Computed values

| formula | symmetry | case | theory | remark | result | lab value |
|---|---|---|---|---|---|---|
| In3AlSbP3 | R3m | - | DFT (PBEsol) | - | energy of formation -0.19 eV per atom | - |
| TaLaBa2O6 | R-3 | +2% biaxial strain in the (0001) plane | DFT (PBEsol) | - | volume 16.3 Å³ per atom | - |
| NbSiC2 | P3m1 | +2.4% uniaxial strain along [0001] | DFT (r2SCAN) | - | density of states within about 0.4 eV of the Fermi level 0.207 states/eV per atom; energy relative to the unstrained cell 8.364 meV/atom; uniaxial stress, positive in tension 9.321 GPa | - |
| Ag2BaO2 | I41/amd | - | MACE-MPA-0 (machine-learned potential) | - | energy of formation -1.23 eV per atom | - |
| Ge3Si3Sb8 | Pm | - | PBE+D3 | doubtful | density of states within about 0.4 eV of the Fermi level 0.311 states/eV per atom | - |
| ScBaLiTeO6 | F-43m | - | SevenNet-l3i5 (machine-learned potential) | - | energy of formation -1.88 eV per atom | - |
| TiSiO4 | Cmmm | - | PW91+U | - | lowest optical phonon at the zone centre (negative if imaginary) 168.1 cm⁻¹; mean electronic relative permittivity 5.215 | - |
| Ge2SeTe | P4/mmm | at 1.5 GPa | DFT (r2SCAN) | - | lattice constant a 4.071 Å; lattice constant c 5.759 Å; density 6.121 g/cm³; mean distance to the nearest neighbour 2.879 Å; shortest distance from Te to its first shell of neighbours 2.879 Å; longest distance from Te to its first shell of neighbours 2.880 Å | - |
| InScO3 | R3c | +1% biaxial strain in the (10-10) plane | DFT (r2SCAN) | - | volume 12.4 Å³ per atom | - |
| SnO2 | P42/nmc | - | GW (G0W0 from LDA) | - | theoretical band gap 2.46 eV | SnO2 (P42/mnm): band gap = 3.6 eV (n-type) |
| monoclinic ZrO2 | P21/c | - | DFT-LDA | doubtful: it includes the strain energy of another functional's geometry | energy relative to the fluorite structure -37.90 meV/atom | - |
| PrTiO2S | P4/mmm | - | MACE-MPA-0 (machine-learned potential) | not the ground state | bulk modulus 143 GPa | - |
| FeBiO3 | R3c | - | hybrid DFT (HSE06) | not the ground state | net moment 1.00 μB per atom | FeBiO3 (perovskite): saturation moment per atom = 0.01 μB (in a saturating field, 5 K, weak ferromagnetism of canted antiferromagnet, epitaxial film, SQUID magnetometry) |
| IrCo | R-3m | - | DFT-LDA | not the ground state | volume 12.1 Å³ per atom | - |
| InBN2 | P3m1 | - | DFT (PBEsol) | without LO-TO splitting | top optical phonon 1239 cm⁻¹ | - |
| GaSc3O6 | R3 | +3% biaxial strain in the (11-20) plane, other dimensions held | DFT (r2SCAN) | - | energy relative to the unstrained cell 24.39 meV/atom; mean in-plane stress, positive in tension 11.26 GPa | - |
| Co3S4 | Fd-3m | +2.25% biaxial strain in the (001) plane | RPBE | - | volume 15.3 Å³ per atom | unstrained Co3S4 (Fd-3m): volume = 14.91 Å³/atom (diffraction) |
| Ni2Co3Fe2 | I4mm | +2.4% uniaxial strain along [110] | DFT (PBE) | - | lattice constant a 2.491 Å; lattice constant c 25.27 Å; density 8.600 g/cm³; mean distance to the nearest neighbour 2.463 Å; shortest distance from Co to its first shell of neighbours 2.432 Å; longest distance from Co to its first shell of neighbours 2.593 Å | - |
| hcp Ru | - | +1.5% biaxial strain in the (0001) plane | optB86b-vdW | without LO-TO splitting | top optical phonon 263 cm⁻¹ | - |
| MoVSi4 | Cmmm | - | DFT (PBEsol) | without LO-TO splitting | top optical phonon 427 cm⁻¹ | - |
| Hg5S3SeTe | R3m | -3% biaxial strain in the (0001) plane | Stillinger-Weber (force field) | - | energy relative to the unstrained cell 14.13 meV/atom; mean in-plane stress, positive in tension -2.881 GPa | - |
| RbO4Cl | F-43m | - | PET-OMAD-S (machine-learned potential) | - | volume 18.6 Å³ per atom | volume = 18.65 Å³/atom (diffraction) |
| Zr2SSe3 | P3m1 | - | HSE06@PBE | - | theoretical band gap 1.01 eV | - |
| NbVO4 | P21 | - | DFT-LDA | - | density of states within about 0.4 eV of the Fermi level 0.505 states/eV per atom; spin polarisation near the Fermi level 74.85 %; largest spin moment on one atom 1.656 μB | - |
| Ga3P2N | Cc | -1.6% uniaxial strain along [010] | DFT (PBE) | - | theoretical band gap 0.96 eV | - |
| SnAg2BaS4 | I222 | +4.5% shear strain between [100] and [010] | CHGNet 0.3.0 (machine-learned potential) | - | energy relative to the unstrained cell 1.727 meV/atom; shear stress 0.486 GPa | - |
| NbZrHfN3 | I4mm | +2% biaxial strain in the (110) plane, other dimensions held | DFT (PBEsol) | doubtful: the average over energy may be far from the value at the Fermi level itself, and can even change the other way | density of states within about 0.2 eV of the Fermi level 0.358 states/eV per atom | - |
| A15 V3Si | Pm-3n | -2% biaxial strain in the (111) plane | DFT (PBE) | - | density of states within about 0.2 eV of the Fermi level 1.388 states/eV per atom; energy relative to the unstrained cell 8.427 meV/atom; mean in-plane stress, positive in tension -6.080 GPa | - |
| Zn6AuNi5 | Pmmm | +1% biaxial strain in the (100) plane | DFT (PBEsol) | - | density of states within about 0.4 eV of the Fermi level 0.356 states/eV per atom; energy relative to the unstrained cell 1.018 meV/atom; mean in-plane stress, positive in tension 1.192 GPa | - |
| V2Rh4O9 | Pbam | - | PBE+U | - | energy of formation -1.34 eV per atom | - |
| delta′-Ti2N | - | -0.75% biaxial strain in the (001) plane | GFN1-xTB (tight binding) | - | volume 12.2 Å³ per atom | unstrained Ti2N (I41/amd): volume = 12.58 Å³/atom (diffraction) |
| Ge2SiN4 | Cc | +1.12% shear strain between [010] and [001] | DFT (r2SCAN) | - | mean distance to the nearest neighbour 1.779 Å; shortest distance from N to its first shell of neighbours 1.741 Å; longest distance from N to its first shell of neighbours 1.875 Å | - |